Calculated properties

crystal, space group, theory, calculated energy gap [eV], lab value
cubic Sc2PtCd, Fm-3m, r2SCAN, 0.00, -
cubic WAl12, Im-3, r2SCAN, 0.00, -
monoclinic Ga2Si2O7, C2/m, HSE06, 5.74, -
rhombohedral Y2TeI, R-3m, r²SCAN+rVV10, 0.00, -
ScHI2, R3m, HSE06, 2.84, -
monoclinic BaLa2Te4, P2/m, DD-r²SCANH with spin-orbit coupling, 1.79, -
monoclinic lithium stannate (Li2SnO3), C2/c, HSE06, 4.61, -
monoclinic yttrium sesquichloride (Y2Cl3), C2/m, HSE06, 1.22, "optical gap 1.14 eV (at room temperature, from optical reflectance, on a pressed powder)"